C3H6N8Na2O4 (P-1): calculated and measured properties

### Volume
| source | value | notes |
|---|---|---|
| lab | 10.77 Å³/atom | 153 K, diffraction |
| r2SCAN+rVV10 | 10.26 Å³/atom | calculated |